Simulation summary

| formula | symmetry | system | observed | functional | remark | volume [Å3/atom] |
|---|---|---|---|---|---|---|
| Ca2BaNP | P4/mmm | at a pressure of 1.5 GPa | - | PET-OMAD-S (machine-learned potential) | - | 23.3 |
| Pd6Te5S | R32 | - | - | DFT (PBEsol) | - | 20.2 |
| Cu3W | P4/mmm | - | - | DFT (PBEsol) | - | 12.5 |
| Al5Cu3Ru | I-4m2 | +2.4% strain applied along the [100] axis | - | r2SCAN meta-GGA | - | 15.6 |
| chalcopyrite BeGeN2 | - | - | - | r2SCAN meta-GGA | - | 9.2 |
| BiRbH6 | Pmmm | at a pressure of 2.5 GPa | - | r2SCAN+D3(BJ)-ATM | - | 14.4 |
| AlGaIn5N7 | R3m | -1.5% strain applied along the [0001] axis | - | DFT (PBEsol) | - | 11.4 |
| epsilon-Cu3Sn | Pmmn | - | volume = 14.05 Å³/atom (diffraction) | DFT (PBEsol) | - | 13.9 |
| CuNiZrSi2 | I-4m2 | - | - | HSE06 hybrid DFT | - | 13.9 |
| Zn2HgTe3 | Imm2 | - | - | r2SCAN meta-GGA | - | 30.7 |
| Co2YGe2 | I4/mmm | - | - | r2SCAN meta-GGA | - | 15.5 |
| Mn3CdSe2Te2 | R3m | at a pressure of 1 GPa | - | DFT (PBEsol) | not the ground state | 27.5 |